First-principles data

Q: What does r²SCAN give for triclinic Hg1 Se6 Zn5 [P1]?
A: The lattice parameter along the a axis is 4.044 Å, the unit-cell parameter b is 6.668 Å and the lattice parameter c is 10.77 Å.

Task: estimate the MACE-MPA-0 (machine-learned potential) result for a (101)-oriented surface of tetragonal Co2 N2 Sr1 [I4/mcm] (slab thickness = 12.1 Å).
Answer: E_surf 0.94 J/m2

Q: What does DFT-LDA give for Hf3ZrAl2 [P-3m1]?
A: The E_f is -0.31 eV per atom.

Q: What does r²SCAN give for Ge11C [C2]?
A: The lattice parameter along the a axis is 8.160 Å, the unit-cell parameter b is 8.083 Å, the lattice parameter c is 7.002 Å, the ρ is 5.840 g/cm³, the mean nearest-neighbour (NN) spacing is 2.292 Å and the angle between the a and c axes of the conventional cell is 93.16 degrees.

Task: estimate the HISS result for orthorhombic Mg2 Ni1 Rh1 Sb2 [Ibam].
Answer: computed bandgap 0.00 eV

Q: What does GGA-PBEsol give for trigonal Au1 Cu2 Sn3 [P-3m1]?
A: The density of electronic states g(E) within roughly 0.4 eV on either side of the Fermi level is 0.326 states/eV per atom.

Q: What does LDA+SOC give for HfZrCu3 [Cmcm]?
A: The density of electronic states g(E) within roughly 0.2 eV on either side of the Fermi level is 0.714 states/eV per atom.

Q: What does PBEsol+DMFT give for a (0001)-oriented surface of rhombohedral Fe3 Ni1 [R-3m] (slab thickness = 4.0 Å)?
A: The long-time d-shell moment in the paramagnet (maximum over sites) is 2.753 Bohr magnetons and the maximum short-time (τ = 0) d-shell moment is 2.890 Bohr magnetons.

Task: estimate the PET-MAD-S 1.6 (machine-learned potential) result for orthorhombic Cu1 Pd8 Si2 [Immm].
Answer: E_f -0.42 eV per atom

Q: What does r²SCAN+rVV10 give for Ti2ZrMoSe7Te [Pm]?
A: The density of electronic states g(E) within roughly 0.4 eV on either side of the Fermi level is 0.457 states/eV per atom.

Task: estimate the HISS result for a (11-20)-oriented surface of trigonal Br6 K1 Na1 Te1 [P312] (slab thickness = 7.3 Å).
Answer: computed minimum vertical band gap 3.290 eV

Q: What does GGA-PBEsol give for a (001)-oriented slab of Cu1 Pt2 (thickness of about 11 Å, with substitution of the outermost Pt by Al)?
A: The density of electronic states g(E) within roughly 0.2 eV on either side of the Fermi level is 0.588 states/eV per atom.

Task: estimate the HSEsol result for the (110) surface of MnFe2CoNi2 [P4mm] (6.9 Å film) (remark: doubtful: it includes the strain energy of another functional's geometry).
Answer: E_surf 1.51 J/m2

Q: What does HSE give for the (110) surface of CaZnP [C2/m] (7.4 Å film)?
A: The ionization potential (IP) is 3.87 eV.

Experimentally, Cu3Sn (Cmcm) has a band gap of 0 eV (metallic, no gap).
Q: What does r²SCAN+SOC give for Cu3Ti-type Cu3Sn?
A: The computed bandgap is 0.00 eV.

Task: estimate the HSE result for a neutral Ga interstitial in rhombohedral Cr3 Ga1 Se8 Zn2 [R-3m] (supercell of 28 atoms) (remark: not the ground state; doubtful: the moment doesn't fit the electron count, so bands are partly filled on this k-mesh).
Answer: computed energy gap between occupied and unoccupied states 0.000 eV, total spin moment per cell 18 Bohr magnetons and largest local magnetic moment (spin contribution) 3.256 Bohr magnetons

Q: What does PET-MAD-S 1.6 (machine-learned potential) give for WSi4C5 [R3m]?
A: The E_f is -0.11 eV per atom.

Q: What does HSE give for a (110)-oriented surface of tetragonal In4 Ir1 Sc5 [P4/mmm] (slab thickness = 8.9 Å) (remark: doubtful: a missing or small moment may come from starting with too little spin, or none)?
A: The largest local magnetic moment (spin contribution) is 0.200 Bohr magnetons.

Q: What does HSE give for a (110)-oriented surface of orthorhombic Ag3 Au4 [Immm] (slab thickness = 11.7 Å)?
A: The density of electronic states g(E) within roughly 0.2 eV on either side of the Fermi level is 0.246 states/eV per atom.

Task: estimate the M06-SX result for trigonal ordered In0.25Al0.75As0.125Sb0.875 [P3m1].
Answer: computed largest energy gap near the Fermi level 0.685 eV and computed energy gap between occupied and unoccupied states 0.685 eV

Q: What does GGA-PBEsol give for a (11-20)-oriented surface of trigonal Ag1 Co2 Ru1 [P3m1] (slab thickness = 3.9 Å)?
A: The E_surf is 2.29 J/m2.

Task: estimate the HSE result for a (001)-oriented surface of monoclinic C2 Hf2 Ti1 [C2/m] (slab thickness = 5.9 Å) (remark: doubtful: it includes the strain energy of another functional's geometry).
Answer: E_surf 2.21 J/m2

Task: estimate the B3LYP result for a neutral missing N atom (site 1 of 6) in monoclinic Al2 N3 Sc1 [Cm] (supercell of 36 atoms).
Answer: computed energy gap between occupied and unoccupied states 1.688 eV, total spin moment per cell 1 Bohr magnetons and largest local magnetic moment (spin contribution) 0.156 Bohr magnetons

Task: estimate the rev-vdW-DF2 result for a neutral Pb vacancy (site 1 of 2) in Pb2CdSnTe4 [R3m] (32-atom cell, from the pure elements).
Answer: E_form 1.64 eV

Q: What does WC give for monoclinic Ga1 O3 Sb1 [Cm]?
A: The computed bandgap is 2.31 eV.

Task: estimate the r²SCAN result for a neutral missing Au atom in orthorhombic Au1 Cu3 [Pmmm] (32-atom simulation cell, Au-rich chemical potentials).
Answer: E_form 1.20 eV

Q: What does GGA-PBEsol give for a neutral missing Ge atom (9-fold site) in orthorhombic Ge3 Sc5 [Fmmm] (32-atom simulation cell, Ge-rich chemical potentials)?
A: The E_form is 3.00 eV.

Task: estimate the r²SCAN result for Na at the Lu position in zircon lutetium orthovanadate (1 out of 6).
Answer: largest local magnetic moment (spin contribution) 0.193 Bohr magnetons

Task: estimate the r²SCAN result for ZrRu2Ge2 [I4/mmm].
Answer: E_f -0.49 eV per atom

Q: What does MACE-MPA-0 (machine-learned potential) give for a neutral Pd vacancy in TaPdCu4 [F-43m] (24-atom cell, from the pure elements)?
A: The E_form is 3.21 eV.

Task: estimate the GGA-PBEsol result for the (110) surface of Fe4Ir [I4/m] (13.7 Å film).
Answer: density of electronic states g(E) within roughly 0.2 eV on either side of the Fermi level 1.052 states/eV per atom, electron spin polarization in an energy window around EF -5.54 % and largest local magnetic moment (spin contribution) 2.918 Bohr magnetons

Q: What does GGA-PBEsol give for MnAu6CdAg [Cm]?
A: The atomic volume is 16.9 A^3/atom.